Li2Ag2SeS [Pm] by DFT (LDA) → volume per atom 17.6 Å³/atom
scheelite-type zirconium germanate, +4.5% biaxial strain in the (001) plane by CHGNet 0.3.0 (machine-learned potential) → volume per atom 11.4 Å³/atom; vs expt.: unstrained ZrGeO4 (I41/a): volume = 10.41 Å³/atom (diffraction)
Ti₂Sn₃S₇Se₃ [P3m1, trigonal], +0.75% uniaxial strain along [11-20] by PET-OMAD-S+D3(BJ) (machine-learned potential) (remark: doubtful; without LO-TO splitting) → maximum zone-center phonon frequency (no LO-TO splitting) 366 cm^-1
Zr₂PtNiGe₂ [R3m, rhombohedral] by SCAN+rVV10 → volume per atom 17.8 Å³/atom
chalcopyrite zinc tin arsenide, -2.4% uniaxial strain along [001], other dimensions held by PET-OMat-S+D3(BJ) (machine-learned potential) → lowest zone-centre optic mode frequency (negative when imaginary) 46.85 cm^-1
Ga4Se5S [Cm] by r2SCAN+D4 → conduction-band effective mass 0.27 m0
Pb₃SeTe₂ [P3̄m1, trigonal] by PET-OMAD-S (machine-learned potential) → single-crystal elastic constant C44 40.18 GPa, Hill-averaged Poisson ratio 0.296, vL (polycrystal) 2.888 km/s, speed of sound (shear waves, polycrystal) 1.554 km/s, Debye temperature from elastic wave velocities 163.2 K
CdMg₆S₇ [R3m, rhombohedral] by hybrid DFT (HSE06) → volume per atom 23.1 Å³/atom